AsCs2SeY in P-6m2, No. 187 | PET-OMAD-S (machine-learned potential) | volume per atom: 43.4 A^3/atom
InPb3Pd12 in Im-3m, No. 229 | r²SCAN | volume per atom: 16.7 A^3/atom
GaIn2 in I4/mmm, No. 139 | PBEsol | volume per atom: 22.7 A^3/atom
B2 FeTi | PBEsol | volume per atom: 12.4 A^3/atom [measured: volume 13.18 Å³/atom (diffraction)]
Al4AsP2Sb in Cm, No. 8 | PET-OMat-S (machine-learned potential) | volume per atom: 23.7 A^3/atom
AlInNa2O12Si4 in C2, No. 5 | MACE-MPA-0 (machine-learned potential) | volume per atom: 11.3 A^3/atom
HfSSe in P2/m | optB88-vdW | volume per atom: 23.7 A^3/atom
CdMnO7V2 in C2, No. 5 | r²SCAN (remark: not the ground state) | volume per atom: 13.2 A^3/atom
AlAs3In2 in Cmc2_1, No. 36 | PET-MAD-S 1.6 (machine-learned potential) | volume per atom: 26.5 A^3/atom
ordered CdS0.5Se0.5 in R-3m, No. 166 | PBEsol | volume per atom: 21.0 A^3/atom
SnHf2O6 in C222 | RPBE | volume per atom: 25.1 A^3/atom
C2Hf5N3 in R-3m, No. 166 | PBE | volume per atom: 12.1 A^3/atom